Computed values

Task: estimate the HSE06+D3 result for GeH2ClI (Pna2_1, No. 33).
Answer: volume per atom 26.3 Å³ per atom

Q: What does PET-OMat-S (machine-learned potential) give for NiAgSn6 (P-3, No. 147)?
A: The volume per atom is 24.7 Å³ per atom.

Q: What does r2SCAN give for Ge2SnS3 (P-3m1, No. 164)?
A: The volume per atom is 21.2 Å³ per atom.

Task: estimate the PET-OMat-S (machine-learned potential) result for Co2Pt4AuCu (P4mm) (+3% biaxial strain in the (110) plane).
Answer: volume per atom 14.7 Å³ per atom

Experiment gives H4CuO2Cl2 (Pmna) a volume of 12.30 Å³/atom (100 K, diffraction).
Task: estimate the r2SCAN+D3(BJ) result for H4CuO2Cl2 (Pmna, No. 53).
Answer: volume per atom 11.8 Å³ per atom

Task: estimate the PBEsol result for YRh2P2 (P4/nmm, No. 129) (+2% uniaxial strain along [001]).
Answer: volume per atom 15.7 Å³ per atom

In the lab, RhBi2 (P21/c) shows a volume of 24.14 Å³/atom (diffraction).
Task: estimate the TM result for RhBi2 (C2/m, No. 12).
Answer: volume per atom 24.5 Å³ per atom

Task: estimate the LDA result for AlAg3 (Pm-3m, No. 221).
Answer: volume per atom 15.7 Å³ per atom

Task: estimate the PBEsol result for ordered In0.5Ga0.5Sb (Cmmm, No. 65).
Answer: volume per atom 24.3 Å³ per atom

Task: estimate the PBEsol result for NbV2Ge6 (C222) (-2.25% biaxial strain in the (010) plane).
Answer: volume per atom 14.4 Å³ per atom

Q: What does PBEsol give for NbWRuNi5 (Pmm2, No. 25)?
A: The volume per atom is 12.2 Å³ per atom.

When unstrained Ni (Fm-3m) is measured, the volume is 10.94 Å³/atom (293 K, diffraction).
Task: estimate the MEAM (force field) result for hcp Ni (P63/mmc) (-1.5% uniaxial strain along [0001]).
Answer: volume per atom 10.8 Å³ per atom

Q: What does SevenNet-0 (machine-learned potential) give for CdCu2ZnO4 (Cmmm)?
A: The volume per atom is 10.7 Å³ per atom.

Q: What does r2SCAN give for Cd3BeS2Te2 (Pm, No. 6) (+0.75% biaxial strain in the (001) plane)?
A: The volume per atom is 27.2 Å³ per atom.

Task: estimate the rev-vdW-DF2 result for LiO2Br (Cmcm, No. 63).
Answer: volume per atom 14.8 Å³ per atom

Task: estimate the r2SCAN+rVV10 result for WAu4 (I4/m, No. 87).
Answer: volume per atom 16.8 Å³ per atom

Q: What does PET-OMat-S (machine-learned potential) give for Cr3NiP4 (Pm, No. 6)?
A: The volume per atom is 12.3 Å³ per atom.

In the lab, C6H4BCl3N2Se (C2/m) at ambient pressure shows a volume of 14.43 Å³/atom (296 K, diffraction).
Task: estimate the HSE06+D3(BJ) result for C6H4BCl3N2Se (C2/m, No. 12) (at 1.5 GPa).
Answer: volume per atom 12.9 Å³ per atom

Measurements on unstrained TaN (P-6m2) find a volume of 10.78 Å³/atom (diffraction).
Task: estimate the r2SCAN result for theta-TaN (P-6m2, No. 187) (-2.4% biaxial strain in the (10-10) plane).
Answer: volume per atom 10.4 Å³ per atom

Q: What does HSE06 give for AgAuGeO2 (C2/c, No. 15)?
A: The volume per atom is 16.5 Å³ per atom.

Q: What does SevenNet-l3i5 (machine-learned potential) give for Rh5Ge (C2/m, No. 12) (at 9 GPa)?
A: The volume per atom is 13.9 Å³ per atom.

Task: estimate the MACE-MPA-0 (machine-learned potential) result for BaPtO3 (P6_322, No. 182).
Answer: volume per atom 18.0 Å³ per atom

Task: estimate the PBEsol result for ordered ZnS0.125Se0.25Te0.625 (Pmm2, No. 25).
Answer: volume per atom 25.3 Å³ per atom

Task: estimate the PBEsol result for Cs2PdBi2 (Cmcm, No. 63).
Answer: volume per atom 39.6 Å³ per atom

Q: What does PBEsol give for BaSrNH (Cm, No. 8) (-2% biaxial strain in the (010) plane)?
A: The volume per atom is 19.8 Å³ per atom.

Task: estimate the MACE-MPA-0 (machine-learned potential) result for YSc2Se3 (P-3m1, No. 164).
Answer: volume per atom 21.6 Å³ per atom

Task: estimate the PET-OMat-S (machine-learned potential) result for ordered Ta0.5Nb1.5AsN (Cm, No. 8) (at 1.5 GPa).
Answer: volume per atom 14.2 Å³ per atom

Q: What does r2SCAN give for LaIr2In2 (I4/mmm, No. 139)?
A: The volume per atom is 22.2 Å³ per atom.

Q: What does MACE-MPA-0 (machine-learned potential) give for PdCdCu3 (C2/c, No. 15)?
A: The volume per atom is 14.4 Å³ per atom.

Q: What does r2SCAN give for VMoB2 (Cc)?
A: The volume per atom is 9.7 Å³ per atom.

Task: estimate the r2SCAN+D3(BJ) result for Ca4PdCuZn2 (P-6m2, No. 187).
Answer: volume per atom 27.6 Å³ per atom

Q: What does LDA give for CoAg2Cu2 (I4/mmm, No. 139) (-1% biaxial strain in the (001) plane)?
A: The volume per atom is 12.8 Å³ per atom.